Within DFT (PBEsol), Li4O2F3 in R-3m is found to have a V/N of 8.3 A^3/atom.
GaAlBr4 in I-42m was studied in r2SCAN+D4, where its V/N equals 32.7 A^3/atom.
Within DFT (r2SCAN), Cd5Nb22C22 in I4/mmm is found to have a V/N of 12.4 A^3/atom.
alpha-GeSe was studied in r2SCAN+rVV10, where its V/N equals 23.4 A^3/atom. As measured, it has a volume of 22.91 Å³/atom (diffraction).
Within r2SCAN+rVV10, SnBrCl in Pnma is found to have a V/N of 28.4 A^3/atom.
Within r2SCAN+rVV10, SD-Li2PO2N is found to have a V/N of 9.4 A^3/atom.
AlNb2Sc in F-43m was studied in r2SCAN+rVV10, where its V/N equals 18.3 A^3/atom.
Within DFT (r2SCAN), AcBO3 in R3m is found to have a V/N of 13.3 A^3/atom.
VZnRbO4 in P31c was studied in DFT (r2SCAN), where its V/N equals 17.2 A^3/atom.
BiCuOSe in P4/nmm was studied in hybrid DFT (HSE06), where its V/N equals 17.3 A^3/atom.
La3ThSb2 in P-4m2 was studied in DFT (r2SCAN), where its V/N equals 33.0 A^3/atom.
Within DFT (r2SCAN), Ga3In6Ni2K in P6/mmm is found to have a V/N of 21.2 A^3/atom.
Within r2SCAN+rVV10, SnCs2GeBr6 in R3m is found to have a V/N of 36.2 A^3/atom.
NaPb2SbS4 in C2 was studied in r2SCAN+rVV10, where its V/N equals 24.7 A^3/atom.
Within DFT (r2SCAN), Be2Cu2Sr3As4 in P-3m1 is found to have a V/N of 21.1 A^3/atom.
ZrScN2 in P4/mmm was studied in DFT (r2SCAN), where its V/N equals 11.7 A^3/atom.
RbGeI3 in Pna2_1 was studied in r2SCAN+rVV10, where its V/N equals 40.6 A^3/atom. In experiments on RbGeI3 (Pm-3m), the volume is 43.07 Å³/atom (diffraction).
Cd3LaN3 in P6_3/m was studied in hybrid DFT (HSE06), where its V/N equals 18.4 A^3/atom.
ReMoSi4 in P4/mmm was studied in DFT (r2SCAN), where its V/N equals 13.2 A^3/atom.
Within DFT (r2SCAN), CsNbMoO6 in Cc is found to have a V/N of 15.9 A^3/atom.
Within r2SCAN+rVV10, AlPa5Sb3 in P6_3/mcm is found to have a V/N of 24.8 A^3/atom.
Within r2SCAN+rVV10, KGeClF2 in P2_1/m is found to have a V/N of 21.1 A^3/atom.
Within r2SCAN+rVV10, Ag3RbTeSe in C2/m is found to have a V/N of 26.4 A^3/atom.
Within DFT (r2SCAN), NiZrAs in Pnma is found to have a V/N of 15.3 A^3/atom.